Within DFT-PBEsol, TaNb2CrN2 (P4/nmm) is found to have an E_f of -0.86 eV atom⁻¹.

Within PET-OMat-S (machine-learned potential), Ni3Fe5 (Cmmm) is found to have an E_f of 0.00 eV atom⁻¹.

In experiments on BaSiF6 (R-3m), the formation enthalpy is -2952 kJ/mol (standard-value table reproduced from Lange's Handbook). Within rev-vdW-DF2, barium hexafluorosilicate (Fm-3m, cubic) is found to have an E_f of -3.48 eV atom⁻¹.

Within HSE06+D3(BJ), Sn7CdO8 (Amm2, orthorhombic) (remark: doubtful: it includes the strain energy of another functional's geometry) is found to have an E_f of -1.26 eV atom⁻¹.

Within DFT-r2SCAN, SnAg6Au5 (Immm, orthorhombic) is found to have an E_f of -0.06 eV atom⁻¹.

ZnRh5W4 (P4/mmm, tetragonal) was studied in DFT-PBEsol, where its E_f equals -0.25 eV atom⁻¹.

B4AlP3As2 (Imm2) was studied in DFT-PBEsol, where its E_f equals -0.19 eV atom⁻¹.

Within PET-OMat-S (machine-learned potential), NbTaVC3 (P3m1, trigonal) is found to have an E_f of -0.51 eV atom⁻¹.

ZrHfCS (R3m, rhombohedral) was studied in DFT-HSE06 (remark: doubtful: it includes the strain energy of another functional's geometry), where its E_f equals -1.51 eV atom⁻¹.

PdTiSi (P-62m, hexagonal) was studied in mBEEF, where its E_f equals -0.86 eV atom⁻¹.

Within DFT-PBEsol, GaIn2Te3 (C2/m, monoclinic) is found to have an E_f of -0.26 eV atom⁻¹.

Within DFT-PBEsol, NiNbB2 (Pnma, orthorhombic) is found to have an E_f of -0.70 eV atom⁻¹.

Pt5Mg2As2 (P4/mmm, tetragonal) was studied in DFT-r2SCAN, where its E_f equals -0.51 eV atom⁻¹.

Within DFT-r2SCAN, Zn3Cu2PtHf3 (P-62m, hexagonal) is found to have an E_f of -0.42 eV atom⁻¹.

SnGaAlMgAs4 (I-4, tetragonal) was studied in DFT-HSE06, where its E_f equals -0.47 eV atom⁻¹.

Ti4ZrHf3As4 (Amm2, orthorhombic) was studied in PET-OMAD-S (machine-learned potential), where its E_f equals -0.98 eV atom⁻¹.

Within r2SCAN+rVV10, Sn4SeS3C4N4F4 (Pm, monoclinic) is found to have an E_f of -0.68 eV atom⁻¹.

Within DFT-r2SCAN, Sc2MnRh3 (P-3m1) is found to have an E_f of -0.92 eV atom⁻¹.

Within TM, BaIrO3 (C2/c) (remark: doubtful: it includes the strain energy of another functional's geometry) is found to have an E_f of -1.70 eV atom⁻¹.

In3ScLi4Te8 (C2/m, monoclinic) was studied in DFT-r2SCAN, where its E_f equals -0.82 eV atom⁻¹.

Within DFT-PBEsol, Pd3Sc2Mg (P4/mmm, tetragonal) is found to have an E_f of -0.84 eV atom⁻¹.

When WCl4 (C2/m) is measured, the formation enthalpy is -443.1 kJ/mol (298 K). Within rev-vdW-DF2, tungsten tetrachloride (C2/m, monoclinic) is found to have an E_f of -1.02 eV atom⁻¹.

Within DFT-r2SCAN, In2Cu2SeS3 (C2, monoclinic) is found to have an E_f of -0.63 eV atom⁻¹.

Within DFT (LDA), Sc6Bi2SbSe3 (C2/m) is found to have an E_f of -1.27 eV atom⁻¹.